DFT results

Crystal, Symmetry, System, observed, Theory, Remark, Result
Si5Ge4Sn, Imm2, at 2 gigapascals, -, HSE, -, unit cell dimension a 3.950 angstrom; cell parameter along the b axis 3.954 angstrom; lattice parameter c 28.02 angstrom; volumetric mass density 4.171 g/cm3; nearest-neighbor distance averaged over all atoms 2.402 angstrom; shortest Ge–neighbor distance in the first coordination shell 2.395 angstrom
PuK2Cl6, P-3m1, -, -, HLE17, -, magnetic moment per atom 0.44 μB per atom
ZnO, -, "+2.4% (10-10) biaxial strain, out-of-plane dimension fixed", "unstrained ZnO (wurtzite, P63mc): band gap 3.37 eV", r2SCANh, -, calculated band gap 1.97 eV
hexagonal diamond Si, P63/mmc, +1.5% [0001]/[1-100] shear strain, unstrained Si (Fd-3m): electron mass 0.26 mₑ (a conductivity mass), MS0, doubtful, CBM effective mass 0.29 m0
SnCd3SeTe3, R3m, -, -, MACE-MPA-0 (machine-learned potential), -, formation energy -0.35 eV/atom
PtS, P42/mmc, -1.5% biaxial strain in the (001) plane, -, DFT-LDA, -, lowest zone-center optical phonon frequency (negative if imaginary) 102.0 cm-1
CrTi2Zr2N5, Cm, ↑↑ spin arrangement, -, HSE, -, magnetic moment per atom 0.25 μB per atom
Ag8V, I4/mmm, "AFM, alternating (101) planes", -, r²SCAN, -, density of states N(E) averaged over approximately EF ± 0.4 eV 0.477 states/eV per atom; largest local magnetic moment (spin contribution) 2.760 μB
Ga5FeOs4, P4/mmm, +1.6% (110) biaxial strain, -, GGA-PBEsol, -, unit cell dimension a 3.006 angstrom; lattice parameter c 15.06 angstrom; volumetric mass density 14.23 g/cm3; nearest-neighbor distance averaged over all atoms 2.571 angstrom; shortest Fe–neighbor distance in the first coordination shell 2.517 angstrom; maximum first-shell Fe–neighbour separation r_max 2.567 angstrom
LiZr4, C2/m, -, -, r²SCAN, -, volumetric mass density 5.720 g/cm3; nearest-neighbor distance averaged over all atoms 2.901 angstrom; unit cell dimension a 11.26 angstrom; cell parameter along the b axis 3.273 angstrom; lattice parameter c 7.905 angstrom; lattice angle β of the conventional cell 132.2 deg
VS2, Pa-3, noncollinear tetrahedral spin configuration, -, GGA-PBEsol, -, largest local magnetic moment (spin contribution) 2.157 μB; ΔE vs. the state converged from a ferromagnetic initial guess 62.96 meV per V atom
SnCd2Pb2S5, I4mm, "+1% (110) biaxial strain, out-of-plane dimension fixed", -, HSE, -, calculated smallest valence-to-conduction band gap at the same k-point 1.074 eV; elastic strain energy 1.089 meV/atom; direction-averaged in-plane stress σip (positive for tension) 0.882 GPa
Pb3Zn4SiAs8, C2, -, -, HSE, doubtful: it includes the strain energy of another functional's geometry, formation energy -0.13 eV/atom
W3VS4Te4, P3m1, -, -, rMS-RPBEl, doubtful: it includes the strain energy of another functional's geometry, formation energy -0.21 eV/atom
Zn3PbSe3Te, Imm2, -, -, PET-OMAD-S (machine-learned potential), -, lowest zone-center optical phonon frequency (negative if imaginary) 21.27 cm-1
MgAgAs-type PdErSb, -, -, -, r²SCAN, -, atomic volume 23.4 Å³ per atom